DFT results

Crystal; Space group; System; Functional; Remark; Result; measured
BaPd3Ga2; P6/mmm; neutral barium vacancy, 36-atom cell, from the pure elements; optPBE-vdW; doubtful: it includes the strain energy of another functional's geometry; formation energy 2.0 eV; -
ordered Mg0.25Zn0.75S; I-42m; antimony atom occupying a sulfur lattice site, 1 in 16; HSE06; doubtful; "calculated widest gap near the Fermi level 1.471 eV; net spin moment of the cell 1 μB; largest spin moment on one atom 0.459 μB"; Mg0.25Zn0.75S (alloy, P63mc): band gap = 3.95 eV (film, 300 K, optical transmission)
In2Al2NP3; P3m1; neutral nitrogen-on-phosphorus antisite defect (next to 4 Al), 32-atom cell, from the pure elements; r2SCAN; -; formation energy 0.3 eV; -
ordered Hf0.5Ti1.5Ga; Pmc2_1; neutral titanium-on-gallium antisite defect (next to 1 Hf and 8 Ti), 24-atom cell; r²SCAN-L; -; density of states within about 0.4 eV of the Fermi level 1.165 states/eV per atom; -